Q: What does PBE give for hexagonal Co2Ge in P63/mmc?
A: The length of lattice vector a is 4.000 Å, the c-axis lattice parameter is 5.006 Å, the calculated density is 9.121 g/cc, the mean NN distance is 2.374 Å, the minimum first-shell distance around Co is 2.309 Å and the longest Co bond length in the first coordination shell is 2.627 Å.
Measurements on it find a = 3.917, c = 5.045 Å (NiAs type) and a density of 8.91 g/cm³ (hexagonal, theoretical).

Q: What does PBEsol give for NbZr3O8 in P-4m2?
A: The length of lattice vector a is 3.573 Å, the c-axis lattice parameter is 10.23 Å, the calculated density is 6.286 g/cc, the mean NN distance is 2.067 Å, the minimum first-shell distance around O is 2.044 Å and the longest O bond length in the first coordination shell is 2.593 Å.

Q: What does PBEsol give for Co2AgCu in R3m (-1% biaxial strain in the (0001) plane)?
A: The length of lattice vector a is 2.571 Å, the c-axis lattice parameter is 25.51 Å, the calculated density is 9.866 g/cc, the mean NN distance is 2.460 Å, the minimum first-shell distance around Cu is 2.522 Å and the longest Cu bond length in the first coordination shell is 2.735 Å.

Task: estimate the PBE result for Ti3C2Ge in P6_3/mmc (under biaxial strain of -2.4% in the (0001) plane).
Answer: length of lattice vector a 3.022 Å, c-axis lattice parameter 18.14 Å, calculated density 5.559 g/cc, mean NN distance 2.200 Å, minimum first-shell distance around C 2.069 Å and longest C bond length in the first coordination shell 2.172 Å
When unstrained Ti3C2Ge (P63/mmc) is measured, a = 3.084, c = 17.8 Å (powder, energy-dispersive XRD) and the density is 5.55 g/cm³.

Task: estimate the PBEsol result for Ba3ZrTi2O9 in Pmm2 (under uniaxial strain of +1% in the [001] direction).
Answer: length of lattice vector a 4.046 Å, unit-cell parameter b 12.00 Å, c-axis lattice parameter 4.169 Å, calculated density 6.096 g/cc, mean NN distance 2.112 Å and minimum first-shell distance around Ti 1.822 Å

Task: estimate the PBE+D3(BJ) result for AlB2N3 in P-6m2.
Answer: length of lattice vector a 2.700 Å, c-axis lattice parameter 20.40 Å, calculated density 2.336 g/cc and mean NN distance 1.591 Å

Task: estimate the PBEsol result for Ga3P2As in P3m1.
Answer: length of lattice vector a 3.896 Å, c-axis lattice parameter 9.543 Å, calculated density 4.580 g/cc, mean NN distance 2.367 Å, minimum first-shell distance around Ga 2.351 Å and longest Ga bond length in the first coordination shell 2.446 Å

Task: estimate the PBE result for CoNiGe2 in Pmc2_1 (under biaxial strain of +0.75% in the (100) plane).
Answer: length of lattice vector a 3.376 Å, unit-cell parameter b 5.994 Å, c-axis lattice parameter 5.352 Å, calculated density 8.061 g/cc, mean NN distance 2.347 Å and minimum first-shell distance around Co 2.339 Å

Q: What does PBEsol give for PdCdGa4Bi4 in C222 (4.5 GPa)?
A: The length of lattice vector a is 6.501 Å, the unit-cell parameter b is 11.77 Å, the c-axis lattice parameter is 6.014 Å, the calculated density is 9.629 g/cc, the mean NN distance is 2.752 Å and the average distance from the Pd site to its 8 nearest neighbors is 2.752 Å.

Q: What does PBE give for Ba2FeNbO6 in Amm2 (under biaxial strain of -1% in the (001) plane)?
A: The length of lattice vector a is 8.389 Å, the unit-cell parameter b is 5.662 Å, the c-axis lattice parameter is 5.747 Å, the calculated density is 6.319 g/cc, the mean NN distance is 2.150 Å and the minimum first-shell distance around Fe is 2.015 Å.

Task: estimate the PBEsol result for Ti3CrMo2N6 in P-6 (+1.5% biaxial strain in the (0001) plane).
Answer: length of lattice vector a 5.075 Å, c-axis lattice parameter 5.495 Å, calculated density 6.389 g/cc, mean NN distance 2.006 Å, minimum first-shell distance around Cr 2.054 Å and longest Cr bond length in the first coordination shell 2.054 Å

Task: estimate the PBE+U result for Co2MnMoO8 in C2/m.
Answer: length of lattice vector a 10.09 Å, unit-cell parameter b 8.946 Å, c-axis lattice parameter 6.974 Å and angle β between the conventional lattice vectors a and c 110.0 deg

Q: What does PBE give for NaLiNb2O6 in R3 (under biaxial strain of +0.5% in the (0001) plane)?
A: The length of lattice vector a is 5.420 Å, the c-axis lattice parameter is 13.97 Å, the calculated density is 4.369 g/cc, the mean NN distance is 1.961 Å, the minimum first-shell distance around Li is 2.178 Å and the longest Li bond length in the first coordination shell is 2.307 Å.

Task: estimate the PBE+D3(BJ) result for SnCdO2 in P4mm (at 1.5 GPa).
Answer: length of lattice vector a 3.944 Å, c-axis lattice parameter 4.177 Å, calculated density 6.724 g/cc, mean NN distance 2.212 Å, minimum first-shell distance around O 2.201 Å and longest O bond length in the first coordination shell 2.244 Å

Task: estimate the PBEsol result for MoCr3O8 in P2/m (-0.8% uniaxial strain along [001]).
Answer: length of lattice vector a 4.536 Å, unit-cell parameter b 2.882 Å, c-axis lattice parameter 8.951 Å, calculated density 5.392 g/cc, mean NN distance 1.890 Å and minimum first-shell distance around Mo 1.898 Å

Task: estimate the r2SCAN result for Au2Cu2In3Sn in Pmm2 (under biaxial strain of +1% in the (010) plane).
Answer: length of lattice vector a 3.747 Å, unit-cell parameter b 4.107 Å, c-axis lattice parameter 10.24 Å, calculated density 10.37 g/cc, mean NN distance 2.701 Å and minimum first-shell distance around Cu 2.648 Å